Computed values

According to HSE06+D3, NaBO₂ (sodium metaborate) [R3̄c] has a ΔHf of -2.39 eV/atom. Measurements on NaBO2 (R-3c) find a formation enthalpy of -977 kJ/mol (298 K). At the B3LYP level, B2 LaMg [Pm-3m] shows a ΔHf of -0.17 eV/atom. When it is measured, the formation enthalpy is -24.3 kJ/mol (β-brass type, 292 K). At the r²SCAN+D3 level, YPtSb (yttrium platinum antimonide) [F4̄3m] shows a ΔHf of -1.36 eV/atom. At the optB88-vdW level, chalcopyrite LiGaTe2 [I-42d] shows a ΔHf of -0.64 eV/atom. According to r2SCAN, β-iron monoboride [Pnma] has a ΔHf of -0.25 eV/atom. Experimentally, it has a formation enthalpy of -71.1 kJ/mol, or -0.368 eV/atom (298 K). At the r²SCAN+rVV10 level, GaZr₂ [I4/mcm] shows a ΔHf of -0.54 eV/atom. Experimentally, it has a formation enthalpy of -160.2 kJ/mol (powder, high-temperature direct synthesis calorimetry). According to r²SCAN+D4, BiTeI [P3m1] has a ΔHf of -0.42 eV/atom. In the lab, it shows a formation enthalpy of -82.58 kJ/mol, or -0.2853 eV/atom (298 K, EMF data of Aliev and Babanly 2008). According to HSEsol, stibiocolumbite (NbSbO₄) has a ΔHf of -2.22 eV/atom. At the RPBE level, BaZnOS (barium zinc oxysulfide) [Cmcm] shows a ΔHf of -1.69 eV/atom. According to MACE-MPA-0 (a learned potential that was trained on PBE), at its own relaxed structure and not DFT's, L12 Rh₃Nb has a ΔHf of -0.52 eV/atom. According to r²SCAN+rVV10, rutile chromium(IV) oxide has a ΔHf of -2.25 eV/atom. When it is measured, the formation enthalpy is -582 kJ/mol (298 K). According to revPBE, Heusler SnTiRu₂ [Fm3̄m] has a ΔHf of -0.54 eV/atom. At the PBE0 level, SeCl4 [C2/c] (remark: it relaxed far from the starting structure) shows a ΔHf of -0.33 eV/atom. In experiments on SeCl4 (C2/c), the formation enthalpy is -189 kJ/mol (298 K). At the r2SCAN level, wurtzite MgTe [P63mc] shows a ΔHf of -1.06 eV/atom. When MgTe (P63mc) is measured, the formation enthalpy is -1.08 eV/atom (powder, tabulated experimental enthalpy). According to PBE, LiClO₄ (lithium perchlorate) [Pnma] has a ΔHf of -0.56 eV/atom. Experiment gives it a formation enthalpy of -92 kcal/mol. According to vdW-DF-cx, half-Heusler CoZrSb has a ΔHf of -0.79 eV/atom.